First-principles data

At the HSE06 hybrid DFT level, a (100)-oriented surface of potassium manganese chloride (space group P4/mbm) (d_slab = 6.9 Å) (remark: not the ground state) shows a maximum local spin moment of 4.571 μ_B.

At the PBEsol+SOC level, MnRhCl6 (space group C2) shows a maximum local spin moment of 3.680 μ_B and a maximum absolute site-resolved orbital moment m_orb of 0.008 μ_B.

At the r2SCAN meta-GGA level, ZnV2O4 (space group R3m) shows a maximum local spin moment of 1.643 μ_B. Measurements on ZnV2O4 (Fd-3m) find an ordered moment of 0.65 μB (for V, in the slightly tetragonal phase below 51 K, at 1.8 K, by neutron diffraction, on a powder).

At the rVV10 level, an isolated sheet of MnTeMoO6 (space group P21212) (1L) (remark: not the ground state) shows a maximum local spin moment of 4.222 μ_B.

According to BEEF-vdW, a neutral Sn monovacancy (site 3 of 4) in VSn4S5Se5 (space group P3m1) (simulation box of 45 atoms) (remark: doubtful: the cells may differ in a second way, such as a distortion that only some of them made, so their differences needn't come from the stated change) has a maximum local spin moment of 1.576 μ_B.

At the DFT (PBEsol) level, the (11-20) surface of BaRhBiO6 (space group P312) (8.1 Å film) shows a maximum local spin moment of 0.328 μ_B.

According to HSE06 hybrid DFT, Rb2NaMnO4 (space group P21/m) has a maximum local spin moment of 1.633 μ_B.

At the DFT (PBEsol) level, Rb2ReI6 (space group Fm-3m) (remark: not the ground state) shows a maximum local spin moment of 2.114 μ_B, a Poisson's ratio (Voigt–Reuss–Hill average) of 0.294, a v_L (polycrystal) of 1.945 km s⁻¹, a S-wave velocity of the polycrystalline material of 1.050 km s⁻¹ and a Debye temperature Θ_D from the average sound velocity of 102.6 K.

At the r2SCAN meta-GGA level, a (10-11)-oriented surface of Tl2CrF6 (space group P-3m1) (d_slab = 10.4 Å) shows a maximum local spin moment of 1.744 μ_B.

According to TM, ErSCl (space group Pmmn) has a maximum local spin moment of 2.862 μ_B.

According to DFT (PBEsol), the (010) surface of MoInO4 (space group Cmmm) (6.8 Å film) (remark: doubtful: the cell isn't fully relaxed) has a maximum local spin moment of 0.387 μ_B.

At the r2SCAN meta-GGA level, copper(II) molybdate-III (remark: not the ground state) shows a maximum local spin moment of 0.686 μ_B.

At the HSE03 level, the (010) surface of EuCl2 (space group Pnma) (6.6 Å film) shows a maximum local spin moment of 6.932 μ_B.

At the DFT (PBEsol) level, a (110)-oriented surface of rock-salt neptunium monotelluride (d_slab = 10.8 Å) shows a maximum local spin moment of 4.040 μ_B.

According to rev-vdW-DF2, a neutral Al monovacancy (site 3 of 4) in InAl2PAs2 (space group P3m1) (simulation box of 48 atoms) has a maximum local spin moment of 0.201 μ_B.

At the HSEsol level, CuTa2O6 (space group P-1) (remark: not the ground state) shows a maximum local spin moment of 0.771 μ_B.

According to HSE06 hybrid DFT, a neutral C interstitial in SnGe2C (space group P-6m2) (32-atom cell) (remark: doubtful) has a maximum local spin moment of 0.241 μ_B.

According to BEEF-vdW, NiBi2F8 (space group C2/m) (remark: not the ground state) has a maximum local spin moment of 1.708 μ_B.

At the r2SCAN meta-GGA level, the (010) surface of Ba2CoB2O6 (space group C2/m) (7.9 Å film) (remark: not the ground state) shows a maximum local spin moment of 2.632 μ_B.

According to PBEsol+SOC, a (111)-oriented surface of Rb2MnI6 (space group Fm-3m) (d_slab = 12.8 Å) has a maximum local spin moment of 3.304 μ_B and a maximum absolute site-resolved orbital moment m_orb of 0.092 μ_B.

At the HSE06+D3(BJ) level, a neutral Li monovacancy in tetragonal antiperovskite Li2HOCl (simulation box of 40 atoms) (remark: doubtful: the result may have an error that comes from the set-up or the analysis) shows a maximum local spin moment of 0.155 μ_B.

According to r2SCAN meta-GGA, Bi replacing As in Cu3As2O8 (space group P-1) (1-in-4 replacement) (remark: not the ground state) has a maximum local spin moment of 0.735 μ_B.

At the HSE12s level, a (110)-oriented surface of Ba2CaFeO6 (space group Fm-3m) (d_slab = 5.8 Å) shows a maximum local spin moment of 2.769 μ_B.

According to DFT (PBEsol), Yb2MnS4 (space group I41/amd) (remark: 4f moments left out) has a maximum local spin moment of 4.218 μ_B.

At the HSE06 hybrid DFT level, Mn4ZnN3 (space group P63/mmc) shows a maximum local spin moment of 3.212 μ_B.

According to HSE06 hybrid DFT, a (110) thin film of Fe5CoNi4 (~8 Å thick ({310} of the parent tetragonal lattice)) has a maximum local spin moment of 3.360 μ_B.

At the DFT (PBEsol) level, a neutral O interstitial in CuF3 (space group P6322) (24-atom cell) shows a maximum local spin moment of 0.793 μ_B.

At the HSE06 hybrid DFT level, a (11-20)-oriented surface of InZnVF6 (space group P312) (d_slab = 8.0 Å) shows a maximum local spin moment of 1.644 μ_B.

According to mBEEF, trirutile-type nickel tantalate has a maximum local spin moment of 1.680 μ_B. Experimentally, it has an ordered moment of 1.93 μB (tri-rutile, for Ni, 2 K, neutron powder diffraction).

According to r2SCAN meta-GGA, ScVCr2O6 (space group R3) (remark: doubtful: the cell isn't fully relaxed) has a maximum local spin moment of 2.531 μ_B.

According to DFT (PBEsol), gadolinium niobate (space group I41/amd) has a maximum local spin moment of 6.787 μ_B.

At the HSE06 hybrid DFT level, Cu4MnHgGe2Te8 (space group Amm2) shows a maximum local spin moment of 4.474 μ_B.